Computed values

crystal; space group; functional; volume per atom [Å³ per atom]; measured
orthorhombic Sc6O; Pnma; r²SCAN; 20.9; -
rhombohedral SnTi2P; R3m; r²SCAN; 18.0; -
orthorhombic Cu3Sr2; Cmcm; r²SCAN; 24.7; -
hexagonal W2Sc; P63/mmc; r²SCAN; 18.4; -
CsK2AcI6; R3; r2SCAN+rVV10; 51.9; -
TaFe; R-3m; r²SCAN; 14.6; -
cubic W2Ca3Si3O12; Ia-3d; r2SCAN+U; 11.6; -
cubic Cu4HfMg; F-43m; r²SCAN; 14.1; -
LiAgSrCl4; Imma; r2SCAN+rVV10; 24.9; -
triclinic C13H18N8; P-1; r2SCAN+rVV10; 8.5; -
triclinic C12H9N3O2S; P-1; r2SCAN+rVV10; 10.1; -
tetragonal Ni2CoZr; P4/mmm; r²SCAN; 12.8; -
Mn2Pt6Zn; P42/mnm; r²SCAN; 14.8; -
monoclinic C10H6N2S3; P21; r2SCAN+rVV10; 11.8; volume 12.43 Å³/atom (293 K, diffraction)
orthorhombic UGd3O4Br4; Amm2; r2SCAN+rVV10; 20.2; -
tetragonal Sc2Ce2Si2C; I4/mmm; r²SCAN; 22.1; -
monoclinic AmInBaO4; P21/c; r²SCAN; 15.8; -
cubic Ga3Zn; Pm-3m; r²SCAN; 16.9; -
triclinic LiGeTe2; P-1; r2SCAN+rVV10; 28.3; -
tetragonal Au4CoSc5; P4/mmm; r²SCAN; 18.7; -
tetragonal ordered Li2Cd0.5Zn0.5Sn; P-4m2; r²SCAN; 18.1; -
tetragonal RhMo4V5; P4/mmm; r²SCAN; 14.2; -
rhombohedral InNi8Zr3; R3m; r²SCAN; 13.6; -
triclinic C16H12F3NO4; P-1; r2SCAN+rVV10; 9.3; -